{"formula": "Sr2GeO4", "sg": "I4/mmm", "xc": "r2SCAN", "volume per atom [Å^3/atom]": 13.0}
{"formula": "AgInSTe", "sg": "Cc, monoclinic", "xc": "r2SCAN", "volume per atom [Å^3/atom]": 29.0}
{"formula": "AgSn5", "sg": "Cmmm, orthorhombic", "xc": "PET-OMat-S (machine-learned potential)", "volume per atom [Å^3/atom]": 26.1}
{"formula": "TiNb3", "sg": "Fm-3m, cubic", "xc": "PBEsol+SOC", "volume per atom [Å^3/atom]": 17.2}
{"formula": "Na3ScCl6", "sg": "R-3", "xc": "r2SCAN+D3(BJ)-ATM", "volume per atom [Å^3/atom]": 24.3}
{"formula": "ordered InP0.2As0.8", "sg": "R3m, rhombohedral", "xc": "HSE06", "volume per atom [Å^3/atom]": 27.9}
{"formula": "ZrSn2Se6", "sg": "R-3, rhombohedral", "xc": "SCAN+rVV10", "volume per atom [Å^3/atom]": 26.6}
{"formula": "CdCu3O4", "sg": "R3m, rhombohedral", "xc": "PBEsol", "volume per atom [Å^3/atom]": 12.1}
{"formula": "CaF2-type CoSi2", "case": "+2% biaxial strain parallel to (001)", "xc": "GFN1-xTB (tight binding)", "volume per atom [Å^3/atom]": 13.9, "measured": "unstrained CoSi2 (Fm-3m): volume = 12.87 Å³/atom (diffraction)"}
{"formula": "W5Mo", "sg": "P4/mmm", "xc": "LDA", "volume per atom [Å^3/atom]": 15.4}
{"formula": "Cu4As", "sg": "I4/m, tetragonal", "xc": "HSE06", "volume per atom [Å^3/atom]": 12.9}
{"formula": "fergusonite LuTaO4", "sg": "C2/c, monoclinic", "xc": "SevenNet-l3i5 (machine-learned potential)", "volume per atom [Å^3/atom]": 12.0, "measured": "LuTaO4 (P2/c): volume = 11.92 Å³/atom (diffraction)"}